DFT-PBEsol run on zinc-blende GaAs [F-43m], +4.5% biaxial strain in the (001) plane, other dimensions held (remark: doubtful) finished: E_strained − E_unstrained = 37.83 meV per atom, direction-averaged in-plane stress σ_ip (positive for tension) = 5.610 GPa
rSCAN run on Al2AsSb [P-4m2], -2% biaxial strain in the (001) plane finished: E_strained − E_unstrained = 6.983 meV per atom, direction-averaged in-plane stress σ_ip (positive for tension) = -2.185 GPa
SCAN run on rhombohedral ZrTiC [R3m] finished: electronic DOS in a window of about ±0.2 eV centered on the Fermi energy = 0.570 states/eV per atom, mean magnitude of the group velocity on the Fermi surface = 3.260 10⁵ m/s
DFT (LDA) run on B2 RhY finished: bulk modulus = 132 GPa
DFT-PBEsol run on cadmium telluride, ε_biax = +2.4% in the (001) plane, all other strains zero finished: effective mass of electrons = 0.05 m₀ [experimental value: unstrained CdTe (F-43m): electron mass 0.11 m_e (density-of-states)]
DFT-PBEsol run on cubic ordered Cs0.25Li0.75F [Pm-3m] finished: G_VRH = 17.56 GPa, polycrystalline Young's modulus (Hill) = 45.65 GPa, maximum phonon frequency at Γ (simulation cell) = 398.6 cm-1, Poisson's ratio ν_H in the Hill approximation = 0.300, aggregate compressional wave velocity V_P = 4.620 km s⁻¹, speed of sound (shear waves, polycrystal) = 2.471 km s⁻¹
SevenNet-0 (machine-learned potential) run on zinc-blende ZnS [F-43m], -1.2% biaxial strain in the (001) plane finished: softest optical mode frequency at q = 0 (negative if unstable) = 234.9 cm-1
revTPSS run on niningerite (magnesium sulfide) finished: calculated band-gap energy = 3.04 eV
PET-OMAD-S (machine-learned potential) run on tetragonal Cd2ZnTe3 [I-4m2] (remark: without LO-TO splitting) finished: highest phonon wavenumber at q = 0 (without LO–TO splitting) = 177 cm-1
DFT-PBEsol run on antifluorite Mg2Sn [Fm-3m] finished: electronic DOS in a window of about ±0.2 eV centered on the Fermi energy = 0.080 states/eV per atom, G_VRH = 28.81 GPa, polycrystalline Young's modulus (Hill) = 70.94 GPa, single-crystal elastic constant C11 = 76.71 GPa, single-crystal elastic constant C12 = 27.62 GPa, single-crystal elastic constant C44 = 32.06 GPa [experimental value: shear modulus 34.2 GPa (Voigt average from measured stiffnesses), C11 82.4 GPa (sound velocities), C12 20.8 GPa (sound velocities), C44 36.6 GPa (sound velocities)]
PW91 run on NaCl-type zinc telluride finished: electronic DOS in a window of about ±0.2 eV centered on the Fermi energy = 0.485 states/eV per atom, mean magnitude of the group velocity on the Fermi surface = 6.640 10⁵ m/s
PBEsol on HSE06 bands with spin–orbit coupling run on indium nitride finished: hole mobility in the ab plane at room temperature = 55.94 cm²/Vs, hole mobility parallel to c at room temperature = 41.37 cm²/Vs, mean mobility of holes parallel to the strained plane at room temperature = 55.94 cm²/Vs, component of the hole mobility tensor normal to the strained plane at room temperature = 41.37 cm²/Vs [experimental value: hole mobility 30 cm²/(V s) (wurtzite, 300 K)]
PET-OMAD-S (machine-learned potential) run on zinc blende beryllium selenide [F-43m] finished: bulk modulus = 76 GPa [experimental value: bulk modulus 92.2 GPa (zinc blende (B3), powder, 300 K)]
SCAN run on dolomite CaMgC2O6 [R-3], under 6 GPa finished: calculated minimum direct band gap = 6.226 eV
DFT (LDA) run on cubic antiperovskite Sr3NSb, (111)-plane biaxial strain: +2.4% finished: cell volume per atom = 27.2 Å3/atom
DFT-PBEsol run on B1 barium oxide finished: G_VRH = 38.46 GPa, polycrystalline Young's modulus (Hill) = 99.09 GPa, single-crystal elastic constant C11 = 137.8 GPa, single-crystal elastic constant C12 = 48.04 GPa, single-crystal elastic constant C44 = 34.68 GPa [experimental value: shear modulus 36.7 GPa (rock salt, 280 K, adiabatic, Hill average of single-crystal constants, ultrasonic pulse), C11 125.7 GPa (single crystal, 293 K, ultrasonic), C12 50 GPa, C44 33.68 GPa (rock salt, 298 K)]